Computed values

Within DFT-r2SCAN, TiPbCaSrO6 in I-4 (under biaxial strain of -2.25% in the (001) plane) is found to have a total energy per atom referenced to zero strain of 11.16 meV atom⁻¹ and a mean in-plane stress (negative in compression) of -6.405 GPa.

Within DFT-PBEsol, InAuNiZr2 in Cmmm is found to have an E_f of -0.59 eV per atom.

Within DFT-PBE, InGaO3 in R3c is found to have an atomic volume of 11.5 Å^3/atom. In experiments on InGaO3 (P63/mmc), the volume is 11.42 Å³/atom (diffraction).

AlGaCu2S4 in I-4 (under biaxial strain of +2.25% in the (001) plane) was studied in PBE+D3(BJ), where its harmonic average of the effective mass of holes over crystal directions equals 0.531 m₀.

rock-salt AgF in Fm-3m was studied in BLYP, where its atomic volume equals 16.7 Å^3/atom. As measured, it has a volume of 14.89 Å³/atom (diffraction).

Within DFT (LDA), GaTh in Cmcm (keeping the ThAl lattice) is found to have an electronic DOS in a window of about ±0.2 eV centered on the Fermi energy of 0.919 states/eV per atom and a ⟨vF⟩ of 3.674 10⁵ m/s.

Zn2HgCd3Te6 in P3m1 (pressurized to 3 GPa) was studied in DFT-PBE, where its lattice parameter a equals 4.444 angstrom, its lattice parameter c equals 22.14 angstrom, its mass per unit volume equals 6.290 g cm⁻³, its mean NN distance equals 2.709 angstrom, its shortest Te–neighbor distance in the first coordination shell equals 2.625 angstrom and its longest Te–neighbour distance in the first coordination sphere equals 2.792 angstrom.

Within DFT-r2SCAN, BeO in P42/mnm is found to have an atomic volume of 7.1 Å^3/atom. When BeO (P42/mnm) is measured, the volume is 6.97 Å³/atom (diffraction).